{"formula": "Ru2Ba3O7", "sg": "I4/mmm, tetragonal", "xc": "PBEsol+DMFT at 600 K", "share of the density of states projected onto magnetic ions at the poorer gap edge in dynamical mean-field theory (0 if there is no gap or a wide band sets it) [%]": 0.00}
{"formula": "(310)-oriented NiFe4 surface", "sg": "I4/m, tetragonal", "xc": "r²SCAN", "surface energy σ [J m-2]": 2.4}
{"formula": "BeNi4Co", "sg": "P4/mmm, tetragonal", "xc": "PBEsol+DMFT at 600 K with a fixed double counting, paramagnetic", "paramagnetic DMFT band gap [eV]": 0.0, "m*/m_DFT from DMFT": 2.19, "DMFT Sommerfeld coefficient Cel/T per formula unit [mJ/(mol K²)]": 91.9, "largest unscreened (instantaneous) local moment along one axis within DMFT [μ_B]": 1.68, "DMFT long-time local moment along one axis in the paramagnetic state, maximum over sites [μ_B]": 1.08}
{"formula": "potassium chromate(V)", "sg": "Fmm2, orthorhombic", "xc": "HSE", "calculated E_gap [eV]": 2.5}
{"formula": "Y2W2O7", "sg": "C2/m", "xc": "r2SCAN+U+rVV10", "shear modulus [GPa]": 96, "Young modulus [GPa]": 248}
{"formula": "FeMn3Sc2", "sg": "Cmcm, orthorhombic", "xc": "r²SCAN", "E_f [eV/atom]": -0.1}
{"formula": "Rb2SrSe2O8", "sg": "R-3m, rhombohedral", "xc": "HSE", "calculated E_gap [eV]": 6.1}
{"formula": "TiSnSb", "sg": "Fddd", "xc": "r²SCAN", "bulk modulus B0 [GPa]": 91}
{"formula": "Fe7Mn", "sg": "I4/mmm, tetragonal", "xc": "r²SCAN", "bulk modulus B0 [GPa]": 157}
{"formula": "(001)-oriented Zr3Sr4O10 surface", "sg": "I4/mmm, tetragonal", "xc": "r²SCAN", "surface energy σ [J m-2]": 0.9}
{"formula": "rhombohedral antimony tritelluride", "sg": "R-3m, rhombohedral", "xc": "r2SCAN+rVV10", "shear modulus [GPa]": 20.2, "Young modulus [GPa]": 49.8, "measured": "shear modulus 18 GPa (polycrystal, 300 K, resonant ultrasound), Young's modulus 45 GPa (polycrystal, 300 K, resonant ultrasound)"}
{"formula": "CuCaF4", "sg": "I4/mcm, tetragonal", "xc": "r2SCAN+U+rVV10", "magnetization M [Bohr magnetons per atom]": 0.0}
{"formula": "Fe3Pt4Ag", "sg": "P4/mmm", "xc": "r²SCAN", "bulk modulus B0 [GPa]": 199}
{"formula": "SiSe", "sg": "Fm-3m", "xc": "r2SCAN+rVV10", "atomic volume [Å³/atom]": 20}
{"formula": "SrAs2S4", "sg": "P1", "xc": "HSE", "calculated Eg^dir [eV]": 2.25}
{"formula": "GaCoNa2O4", "sg": "Pc, monoclinic", "xc": "HSE", "maximum local magnetic moment [μ_B]": 2.86, "μ_0M_s [T]": 0.00, "lowest energy among non-FM spin configurations, referenced to FM [meV per magnetic atom]": -134}
{"formula": "LiHoGe", "sg": "P-62m", "xc": "r²SCAN", "bulk modulus B0 [GPa]": 66}
{"formula": "Co6Dy3Ge5", "sg": "Immm, orthorhombic", "xc": "r²SCAN", "remark": "4f moments left out", "magnetization M [Bohr magnetons per atom]": 0.0}
{"formula": "(010)-oriented SnBaS2 surface", "sg": "P2_1/c, monoclinic", "xc": "r²SCAN", "ionisation energy [eV]": 4.0}
{"formula": "O'3-sodium nickelate", "sg": "C2/m, monoclinic", "xc": "r2SCAN+U", "shear modulus [GPa]": 81, "Young modulus [GPa]": 199}
{"formula": "Ba2NiZn", "sg": "R3m", "xc": "r²SCAN", "density [g/cm³]": 4.62, "signed distance to the hull of all other phases (positive above) [meV/atom]": 22, "atomization energy per atom [eV/atom]": 2.65, "density of states at the Fermi energy [per eV per atom]": 0.68}
{"formula": "half-Heusler RuNbSb", "xc": "r²SCAN", "E_f [eV/atom]": -0.5}
{"formula": "Rh3Co2Ca2B4", "sg": "Fmmm, orthorhombic", "xc": "r²SCAN", "remark": "not an altermagnet", "current spin polarization P (maximized over direction) [%]": 0.00, "max. AM spin splitting [eV]": 0.00, "average altermagnetic spin splitting [eV]": 0.000}
{"formula": "(110)-oriented cubic perovskite strontium nickelate surface", "xc": "r²SCAN", "surface energy σ [J m-2]": 0.9}